1. alpha-germanium monosulfide, nanosheet, 2 layers: PBE0@PBE calculated energy gap 2.94 eV [experiment: GeS (Pnma): band gap = 1.6 eV (nanostructure, 60 layers, absorption edge)]
2. wurtzite magnesium selenide [#186]: HSE06+D3(BJ) calculated energy gap 3.66 eV [experiment: MgSe (zinc blende, F-43m): band gap = 4.05 eV (300 K)]
3. Li2O [Fm-3m], (111) surface, 7.9 Å film: PBEsol calculated energy gap 3.03 eV [experiment: bulk Li2O (Fm-3m): band gap = 8.0 eV]
4. indium antimonide (InSb), slab cut parallel to the (110) plane, about 9 Å thick, with As for the outermost Sb: PBE calculated energy gap 0.57 eV
5. 6R-calcium disilicide [#166], (11-20)-oriented surface, 3.9 Å film: PBEsol calculated energy gap 0.00 eV [experiment: bulk CaSi2 (6-layer polytype, R-3m): band gap = 0 eV (metallic, no gap)]
6. Nb8CN5 [C222]: PBEsol calculated energy gap 0.00 eV
7. MoSeTe [#186], nanosheet, 2 layers: r2SCAN calculated energy gap 0.71 eV
8. AlGa7As4Sb4 [#6]: SCAN calculated energy gap 0.00 eV
9. ordered W0.6Mo0.4Si2 [#69], (0 1 0)-oriented surface, 7.9 Å film: AM05 calculated energy gap 0.00 eV
10. ordered FeSe0.5Te0.5 [#59], (1 0 0)-oriented surface, 3.9 Å film: PBEsol calculated energy gap 0.00 eV
11. HfSn3S8 [#164], nanosheet, 3 layers: HSE06@PBE calculated energy gap 1.73 eV
12. Sr2MgB2O6 [C2/m], (100) surface, 12.0 Å film: HSE06@PBE calculated energy gap 4.82 eV [experiment: bulk Sr2MgB2O6 (C2/m): optical gap = 7.21 eV (single crystal, UV cut-off edge in transmission)]
13. W2Mo5 [#12]: r2SCAN+SOC calculated energy gap 0.00 eV
14. sulvanite-type copper tantalum sulfide [#215]: LDA calculated energy gap 1.85 eV [experiment: band gap = 2.83 eV (powder, optical spectroscopy)]
15. RuAl2 [#164]: r2SCAN calculated energy gap 0.00 eV [experiment: RuAl2 (Fddd): band gap = 0.3 eV (polycrystal, 95% dense, Arrhenius fit of resistivity above 500 K)]
16. alpha-tin monosulfide [#62]: LDA calculated energy gap 0.85 eV [experiment: band gap = 1.01 eV (powder, diffuse reflectance spectroscopy)]
17. CoAl [R-3m], (10-10) surface, 5.5 Å film: PBE calculated energy gap 0.00 eV [experiment: bulk CoAl (Pm-3m): band gap = 0 eV (metallic, no gap)]
18. rock-salt AgCl [Fm-3m], (110) surface, 21.2 Å film: HSE06@PBE calculated energy gap 2.37 eV [experiment: bulk AgCl (rock-salt, Fm-3m): band gap = 3.2 eV (300 K, indirect)]
19. monoclinic yttrium niobate: HSE06 calculated energy gap 5.14 eV [experiment: band gap = 4.1 eV]
20. TaNbN2 [P-6]: revTPSS calculated energy gap 0.00 eV
21. NbSiC2 [#156], (11-20)-oriented surface, 4.8 Å film: r2SCAN calculated energy gap 0.44 eV
22. ordered In0.5Al0.5N, slab cut parallel to the (010) plane, about 12 Å thick (on the ordered crystal's own axes): HSE06@PBE calculated energy gap 2.11 eV
23. Na2Au2TeSe [#38], (0 1 0)-oriented surface, 9.3 Å film: PBE calculated energy gap 1.98 eV
24. ZnSnAsP [#9], (0 1 0)-oriented surface, 12.2 Å film: HSE06@PBE calculated energy gap 1.15 eV
25. TiSiC2 [#156], (11-20)-oriented surface, 6.5 Å film: HSE06 calculated energy gap 1.65 eV
26. lead selenide (PbSe), nanosheet: HSE06 calculated energy gap 2.56 eV
27. Ta2NbGe4Si2 [#21]: PBEsol calculated energy gap 0.00 eV
28. tin dioxide (SnO2) [#152], (0001)-oriented surface, 10.4 Å film: PBEsol calculated energy gap 1.76 eV [experiment: bulk SnO2 (P42/mnm): band gap = 3.47 eV (298 K)]
29. zinc blende ZnS: HSE06@PBE calculated energy gap 3.17 eV [experiment: band gap = 3.6 eV (sphalerite)]
30. thallium(I) oxide (Tl2O) [#166], nanosheet, 4 layers: PBE+D3(BJ) calculated energy gap 0.79 eV
31. tetragonal scheelite BiVO4 [I41/a]: HSE03 calculated energy gap 3.00 eV
32. tetragonal platinum(II) sulfide: PBE calculated energy gap 0.36 eV [experiment: band gap = 0.64 eV (tetragonal, B17, polycrystal, thermal gap, p-type)]